Simulation summary

- ScAu2 in I4/mmm: r²SCAN E_form -0.87 eV per atom; vs experimental value: formation enthalpy -250.2 kJ/mol (high-temperature direct synthesis calorimetry)
- AgLaSiS4 in Ama2, orthorhombic: r2SCAN+rVV10 E_form -1.32 eV per atom
- WSeS in P-3m1: r2SCAN+rVV10 E_form -0.75 eV per atom
- Zn2NI in Pnma, orthorhombic: r²SCAN E_form -0.34 eV per atom
- CoSn-type TlPt: r²SCAN E_form -0.17 eV per atom
- Bi2O3H3F3 in P-6, hexagonal: r²SCAN E_form -1.67 eV per atom
- NASICON-type NaTi2As3O12: r²SCAN E_form -2.10 eV per atom
- Mg44Ba5P10 in Cmmm, orthorhombic: r²SCAN E_form -0.43 eV per atom
- BaNaCsH4 in I4mm, tetragonal: r²SCAN E_form -0.42 eV per atom
- MgRh2Si2 in I4/mmm: r²SCAN E_form -0.75 eV per atom
- BaSiO3 (barium metasilicate) in P2_12_12_1, orthorhombic: r²SCAN E_form -3.23 eV per atom; vs experimental value: formation enthalpy -1623.6 kJ/mol (298 K)
- La9Pt7 in R-3: r²SCAN E_form -1.11 eV per atom
- HgAgSI in Pna2_1, orthorhombic: r2SCAN+rVV10 E_form -0.26 eV per atom
- BeBr2 (beryllium bromide) in P3m1, trigonal: rev-vdW-DF2 E_form -0.82 eV per atom; vs experimental value: BeBr2 (Ibam): formation enthalpy -88.4 kcal/mol, or -1.28 eV/atom (298 K)
- InNbZr2 in P4/mmm, tetragonal: r2SCAN+rVV10 E_form -0.23 eV per atom
- Re2VTi in Fm-3m, cubic: r²SCAN E_form -0.45 eV per atom
- RaNa2 in Fd-3m, cubic: r²SCAN E_form -0.01 eV per atom
- AgP2 (silver diphosphide) in P2_1/c, monoclinic: r²SCAN E_form -0.05 eV per atom; vs experimental value: formation enthalpy -44.8 kJ/mol (298 K, relative to white phosphorus)
- Ta2ThCaO8 in C2, monoclinic: r²SCAN E_form -3.49 eV per atom
- Sn2Mo3Ti3B in P-62m, hexagonal: r²SCAN E_form -0.38 eV per atom
- PdHg2Rb2Cl8 in C2/m, monoclinic: r2SCAN+rVV10 E_form -1.32 eV per atom
- MoI2F6 in Fmm2, orthorhombic: optB86b-vdW E_form -2.01 eV per atom
- MoCaBa3O7 in P2/m, monoclinic: r²SCAN E_form -2.92 eV per atom
- PtLi6Si2 in P3m1, trigonal: GGA-PBEsol E_form -0.39 eV per atom
- Sr2Ta2O7 in Cmc21: r2SCAN+rVV10 E_form -3.38 eV per atom
- La2GeBr2 in R-3m: r2SCAN+D4 E_form -1.75 eV per atom
- Rh3Ca2Sb in R-3m, rhombohedral: r²SCAN E_form -0.69 eV per atom
- cubic potassium hexafluoroantimonate: r2SCAN+rVV10 E_form -2.81 eV per atom
- Y5I8 in C2/m, monoclinic: r2SCAN+rVV10 E_form -1.32 eV per atom
- PtSrF6 in R-3, rhombohedral: r²SCAN E_form -2.63 eV per atom
- AlInSiO4 in P6_3, hexagonal: r2SCAN+rVV10 E_form -2.65 eV per atom
- Pt3BaP4 in P6/mmm, hexagonal: r²SCAN E_form -0.74 eV per atom